Computed values

At the PBE level, In2PSb (R3m) (remark: without LO-TO splitting) shows a highest optical phonon frequency at Γ of 280 cm⁻¹. According to MACE-MPA-0 (machine-learned potential), IrPtGeSi (Pmc21) (remark: without LO-TO splitting) has a highest optical phonon frequency at Γ of 369 cm⁻¹. At the PET-OMat-S (machine-learned potential) level, HfNbW2C3 (R3m) (remark: without LO-TO splitting) shows a highest optical phonon frequency at Γ of 678 cm⁻¹. According to PBEsol, tungsten titanium oxide (WTiO4) (I-4m2, No. 119) (remark: without LO-TO splitting) has a highest optical phonon frequency at Γ of 641 cm⁻¹. According to PET-OMAD-S (machine-learned potential), Si3C2Ge (I-4m2) (remark: without LO-TO splitting) has a highest optical phonon frequency at Γ of 734 cm⁻¹. At the PBE level, cesium silver gallium chloride (Cs2AgGaCl6) (P-3m1, No. 164) (remark: without LO-TO splitting) shows a highest optical phonon frequency at Γ of 259 cm⁻¹. According to PBE, cadmium antimonide (CdSb4) (P2_1/c, No. 14) (remark: without LO-TO splitting) has a highest optical phonon frequency at Γ of 169 cm⁻¹. At the SevenNet-l3i5 (machine-learned potential) level, intermetallic Co5Ni (P2/m, No. 10) (remark: without LO-TO splitting) shows a highest optical phonon frequency at Γ of 276 cm⁻¹. At the PET-OMat-S (machine-learned potential) level, yttrium iron nickel silicide (YFeNiSi2) (I-4m2, No. 119) (remark: without LO-TO splitting) shows a highest optical phonon frequency at Γ of 407 cm⁻¹. According to PET-MAD-S 1.6 (machine-learned potential), Ta2NbSi6 (C222) (remark: without LO-TO splitting) has a highest optical phonon frequency at Γ of 391 cm⁻¹. According to SevenNet-l3i5 (machine-learned potential), NbMoN2 (P-6m2) (remark: without LO-TO splitting) has a highest optical phonon frequency at Γ of 682 cm⁻¹. According to MACE-MPA-0 (machine-learned potential), intermetallic FePt2Ni2 (R-3m, No. 166) (remark: without LO-TO splitting) has a highest optical phonon frequency at Γ of 268 cm⁻¹. At the PBE+D3(BJ) level, BiSb3Te6 (Pm, No. 6) (remark: without LO-TO splitting) shows a highest optical phonon frequency at Γ of 162 cm⁻¹. According to PET-OMat-S (machine-learned potential), intermetallic SrGa2Al2 (C2/m, No. 12) (remark: without LO-TO splitting) has a highest optical phonon frequency at Γ of 367 cm⁻¹. According to MACE-MPA-0 (machine-learned potential), Al2PAs (R3m, No. 160) (remark: without LO-TO splitting) has a highest optical phonon frequency at Γ of 396 cm⁻¹. According to MACE-MPA-0 (machine-learned potential), silver indium selenide (AgInSe2) (P3m1, No. 156) (remark: without LO-TO splitting) has a highest optical phonon frequency at Γ of 203 cm⁻¹. In experiments on AgInSe2 (I-42d), the highest zone-centre phonon is 219 cm⁻¹ (single crystal, polarised far-infrared reflectivity at room temperature). According to LDA, NbSiC2 (P6_3mc, No. 186) (remark: without LO-TO splitting) has a highest optical phonon frequency at Γ of 718 cm⁻¹. At the PBEsol level, Zn5S4Se (R3m, No. 160) (remark: without LO-TO splitting) shows a highest optical phonon frequency at Γ of 337 cm⁻¹. At the PBE level, hafnium zirconium nitride (HfZrN2) (P-6m2, No. 187) (remark: without LO-TO splitting) shows a highest optical phonon frequency at Γ of 630 cm⁻¹. According to PBEsol, scandium indium nitride (ScInN2) (R-3m, No. 166) (remark: without LO-TO splitting) has a highest optical phonon frequency at Γ of 582 cm⁻¹. At the PET-OMat-S (machine-learned potential) level, barium manganese oxide (Ba2MnO3) (C2/c, No. 15) (remark: not the ground state; without LO-TO splitting) shows a highest optical phonon frequency at Γ of 557 cm⁻¹. At the PBEsol level, Al4GaPSb4 (R3m, No. 160) (remark: without LO-TO splitting) shows a highest optical phonon frequency at Γ of 414 cm⁻¹. According to PET-OMat-S (machine-learned potential), intermetallic PtNiAl2 (Pmn2_1, No. 31) (remark: without LO-TO splitting) has a highest optical phonon frequency at Γ of 342 cm⁻¹. At the MACE-MPA-0+D3(BJ) (machine-learned potential) level, yttrium tantalum oxide (YTaO4) (P2_1, No. 4) (remark: without LO-TO splitting) shows a highest optical phonon frequency at Γ of 777 cm⁻¹. Experimentally, YTaO4 (C2/c) has a highest zone-centre phonon of 825 cm⁻¹ (powder, Raman at room temperature). At the PET-OMat-S (machine-learned potential) level, CuSn4 (Ccce) (remark: without LO-TO splitting) shows a highest optical phonon frequency at Γ of 148 cm⁻¹. At the EAM (force field) level, intermetallic NiCuAl3 (P3m1, No. 156) (remark: without LO-TO splitting) shows a highest optical phonon frequency at Γ of 308 cm⁻¹. At the PBEsol level, beta-Sn3N4 (remark: without LO-TO splitting) shows a highest optical phonon frequency at Γ of 770 cm⁻¹. According to LDA, intermetallic Pt2CdSn (P-6m2, No. 187) (remark: without LO-TO splitting) has a highest optical phonon frequency at Γ of 171 cm⁻¹. According to MACE-MPA-0 (machine-learned potential), palladium nickel germanide (PdNiGe) (Pmn2_1, No. 31) (remark: without LO-TO splitting) has a highest optical phonon frequency at Γ of 241 cm⁻¹. At the MACE-MPA-0 (machine-learned potential) level, rubidium ruthenium germanide (RbRu2Ge2) (Fddd, No. 70) (remark: without LO-TO splitting) shows a highest optical phonon frequency at Γ of 244 cm⁻¹. According to LDA, Ge2SeTe (P2_1/m, No. 11) (remark: without LO-TO splitting) has a highest optical phonon frequency at Γ of 181 cm⁻¹. At the PET-OMat-S (machine-learned potential) level, intermetallic Mn2CuSn (Ama2, No. 40) (remark: without LO-TO splitting) shows a highest optical phonon frequency at Γ of 242 cm⁻¹.